{"compound": "hexagonal RbTlSc2Te4", "space_group": "P-6m2, No. 187", "method": "DFT-PBEsol", "bulk modulus [GPa]": 36}
{"compound": "K4TiVF10", "space_group": "C2/m", "method": "MACE-MPA-0 (machine-learned potential)", "bulk modulus [GPa]": 33}
{"compound": "Sr2Ca3Ni2", "space_group": "C2/m", "method": "PET-OMat-S (machine-learned potential)", "bulk modulus [GPa]": 24}
{"compound": "orthorhombic Lu3Si5N9O", "space_group": "Pbcm, No. 57", "method": "DFT-PBEsol", "bulk modulus [GPa]": 181}
{"compound": "trigonal PdNi2", "space_group": "P-3m1, No. 164", "method": "MACE-MPA-0 (machine-learned potential)", "bulk modulus [GPa]": 189}
{"compound": "HfRh4In2Si", "space_group": "P4/mmm", "method": "DFT-r2SCAN", "bulk modulus [GPa]": 195}
{"compound": "WMn2Zn", "space_group": "P4/mmm", "method": "PET-OMat-S (machine-learned potential)", "bulk modulus [GPa]": 114}
{"compound": "Hg3STe2", "space_group": "Imm2", "method": "vdW-DF2", "bulk modulus [GPa]": 29}
{"compound": "rhombohedral ScTi2VO6", "space_group": "R3, No. 146", "system": "ordered, space group R3, 88% unlike pairs", "method": "PET-OMat-S (machine-learned potential)", "bulk modulus [GPa]": 176}
{"compound": "tetragonal BaYSb", "space_group": "I4/mmm, No. 139", "method": "PET-MAD-S 1.6 (machine-learned potential)", "bulk modulus [GPa]": 38}
{"compound": "cubic MgTaRuIr", "space_group": "F-43m, No. 216", "method": "DFT-r2SCAN", "bulk modulus [GPa]": 234}
{"compound": "trigonal Sc6AsN5", "space_group": "P31m, No. 157", "method": "DFT-r2SCAN", "bulk modulus [GPa]": 124}
{"compound": "Zn4O3Te", "space_group": "I-42m", "method": "MACE-MPA-0 (machine-learned potential)", "bulk modulus [GPa]": 87}
{"compound": "orthorhombic LaAlO3", "space_group": "Imma, No. 74", "method": "DFT-PBEsol", "bulk modulus [GPa]": 195, "lab value": "LaAlO3 (R-3c): bulk modulus = 190 GPa"}
{"compound": "hcp Sc", "method": "DFT-r2SCAN", "bulk modulus [GPa]": 55, "lab value": "bulk modulus = 56.6 GPa (α, close-packed hexagonal, 300 K)"}
{"compound": "tetragonal TaPd6Bi", "space_group": "P4/mmm, No. 123", "method": "DFT-HSE06", "bulk modulus [GPa]": 163}
{"compound": "Sc3CoIn3Ge2", "space_group": "P-62m", "method": "DFT-r2SCAN", "bulk modulus [GPa]": 94}
{"compound": "triclinic C6H18N8O6Se2", "space_group": "P-1, No. 2", "method": "rVV10", "bulk modulus [GPa]": 23}
{"compound": "orthorhombic AgGaSnSe4", "space_group": "Imma, No. 74", "method": "DFT-PBEsol", "bulk modulus [GPa]": 64}
{"compound": "monoclinic CuRu4Ni3", "space_group": "P2/m, No. 10", "method": "DFT-HSE06", "bulk modulus [GPa]": 257}
{"compound": "trigonal Cs2CeCl6", "space_group": "P-3m1, No. 164", "method": "DFT-PBEsol", "bulk modulus [GPa]": 14}
{"compound": "tetragonal Ca4SbS2Cl", "space_group": "I4/mmm, No. 139", "system": "in the unit cell of Ca4AsS2Cl", "method": "DFT-HSE06", "bulk modulus [GPa]": 59}
{"compound": "tetragonal Mn2Zr2CSi2", "space_group": "I4/mmm, No. 139", "method": "DFT-PBEsol", "bulk modulus [GPa]": 192}
{"compound": "tetragonal Fe6Co2MnNi", "space_group": "I4mm, No. 107", "system": "ordered, space group I4mm, 71% unlike pairs", "method": "MEAM (force field)", "bulk modulus [GPa]": 183}
{"compound": "tetragonal Ti5Ta4Pt", "space_group": "P4/mmm, No. 123", "method": "MACE-MPA-0 (machine-learned potential)", "bulk modulus [GPa]": 141}
{"compound": "rhombohedral Ba3W2O9", "space_group": "R-3m, No. 166", "method": "DFT-PBEsol", "bulk modulus [GPa]": 112}
{"compound": "trigonal Co3FeNi2", "space_group": "P3m1, No. 156", "method": "MACE-MPA-0 (machine-learned potential)", "bulk modulus [GPa]": 172}
{"compound": "NiPtGe4", "space_group": "P21212", "method": "DFT-PBEsol", "bulk modulus [GPa]": 126}
{"compound": "MnFeSi2", "space_group": "P4/mmm", "method": "PET-OMat-S (machine-learned potential)", "bulk modulus [GPa]": 219}
{"compound": "hexagonal TaAg3Al2", "space_group": "P6_3/mmc, No. 194", "method": "DFT-PBEsol", "bulk modulus [GPa]": 129}
{"compound": "hexagonal Sc3Co2Ag3", "space_group": "P-62m, No. 189", "method": "DFT-HSE06", "bulk modulus [GPa]": 98}
{"compound": "cubic TiBiO3", "space_group": "Pm-3m, No. 221", "method": "DFT-PBEsol", "bulk modulus [GPa]": 194}